With r²SCAN, we obtain for MnFe2O4 (Cm) a maximum local magnetic moment of 3.68 μB, a saturation magnetic polarisation Js of 0.63 T, an unsigned degree of spin polarisation at EF of 2 % and an energy of the lowest non-ferromagnetic order relative to the ferromagnetic state of -240 meV per magnetic atom. As measured, MnFe2O4 (spinel, Fd-3m) has an ordered moment of 4.6 μB (for Mn, 4.2 K, tetrahedral A site, neutron diffraction) and a saturation magnetisation of 0.503 T (293 K).
Calculations on GdRhSi (Pnma, No. 62) with r²SCAN (remark: the magnetic order is undecided) yield a maximum local magnetic moment of 7.09 μB, a saturation magnetic polarisation Js of 1.55 T, an unsigned degree of spin polarisation at EF of 1 % and an energy of the lowest non-ferromagnetic order relative to the ferromagnetic state of 1 meV per magnetic atom.
Calculations on Pb2TcO4 (P42/mbc) with r²SCAN yield a maximum local magnetic moment of 1.67 μB, a saturation magnetic polarisation Js of 0.00 T and an energy of the lowest non-ferromagnetic order relative to the ferromagnetic state of -41.5 meV per magnetic atom.
Calculations on Gd2YbSnC (P4/mmm, No. 123) with r²SCAN yield a maximum local magnetic moment of 6.96 μB, a saturation magnetic polarisation Js of 1.37 T, an unsigned degree of spin polarisation at EF of 92 % and an energy of the lowest non-ferromagnetic order relative to the ferromagnetic state of 1 meV per magnetic atom.
With r²SCAN, we obtain for Ag5Fe3Al2S10 (Pm, No. 6) a maximum local magnetic moment of 3.48 μB and an energy of the lowest non-ferromagnetic order relative to the ferromagnetic state of -332.2 meV per magnetic atom.
With r²SCAN, we obtain for LiSr2NiO6 (Fm-3m, No. 225) a maximum local magnetic moment of 0.44 μB, a saturation magnetic polarisation Js of 0.31 T, an unsigned degree of spin polarisation at EF of 100 % and an energy of the lowest non-ferromagnetic order relative to the ferromagnetic state of 6.6 meV per magnetic atom.
Calculations on Sr2ScUO6 (Fm-3m, No. 225) with r²SCAN yield a maximum local magnetic moment of 0.86 μB, a saturation magnetic polarisation Js of 0.00 T and an energy of the lowest non-ferromagnetic order relative to the ferromagnetic state of 0.0 meV per magnetic atom.
Calculations on Cs2NiReO6 (P-1) with r²SCAN+U (remark: the magnetic order is undecided) yield a maximum local magnetic moment of 0.85 μB, a saturation magnetic polarisation Js of 0.06 T and an energy of the lowest non-ferromagnetic order relative to the ferromagnetic state of 0.0 meV per magnetic atom.
With r²SCAN, we obtain for Ba2MnIF5 (P21/m) a maximum local magnetic moment of 4.13 μB, a saturation magnetic polarisation Js of 0.00 T and an energy of the lowest non-ferromagnetic order relative to the ferromagnetic state of -13 meV per magnetic atom.
Calculations on CsFeF4 (P4/mbm, No. 127) with r²SCAN+rVV10 yield a maximum local magnetic moment of 3.94 μB, a saturation magnetic polarisation Js of 0.00 T and an energy of the lowest non-ferromagnetic order relative to the ferromagnetic state of -129 meV per magnetic atom.
Calculations on LaEuOF3 (P4/nmm, No. 129) with r²SCAN (remark: the magnetic order is undecided) yield a maximum local magnetic moment of 6.78 μB, a saturation magnetic polarisation Js of 0.84 T and an energy of the lowest non-ferromagnetic order relative to the ferromagnetic state of 0.0 meV per magnetic atom.
With r²SCAN, we obtain for Ba2LaCu3O6 (P4/mmm) a maximum local magnetic moment of 0.50 μB, a saturation magnetic polarisation Js of 0.00 T, an unsigned degree of spin polarisation at EF of 0.0 % and an energy of the lowest non-ferromagnetic order relative to the ferromagnetic state of -59 meV per magnetic atom.
With r²SCAN+U, we obtain for FeOF (Pca21) a maximum local magnetic moment of 3.84 μB, a saturation magnetic polarisation Js of 0.00 T and an energy of the lowest non-ferromagnetic order relative to the ferromagnetic state of -237 meV per magnetic atom. When FeOF (tetragonal, P42/mnm) is measured, the ordered moment is 4.8 μB (for Fe, neutron diffraction).
With r²SCAN+U+rVV10, we obtain for Tl3CrCl5 (P4/mbm, No. 127) a maximum local magnetic moment of 3.38 μB, a saturation magnetic polarisation Js of 0.00 T and an energy of the lowest non-ferromagnetic order relative to the ferromagnetic state of -5 meV per magnetic atom.
Calculations on MnGeO4 (Pnc2) with r²SCAN yield a maximum local magnetic moment of 2.42 μB, a saturation magnetic polarisation Js of 0.00 T and an energy of the lowest non-ferromagnetic order relative to the ferromagnetic state of -19 meV per magnetic atom.
Calculations on alpha-CrPO4 with r²SCAN+U+rVV10 yield a maximum local magnetic moment of 2.44 μB, a saturation magnetic polarisation Js of 0.00 T and an energy of the lowest non-ferromagnetic order relative to the ferromagnetic state of -8 meV per magnetic atom. In the lab, CrPO4 (Cmcm) shows an ordered moment of 2.55 μB (for Cr, 5 K, powder neutron diffraction).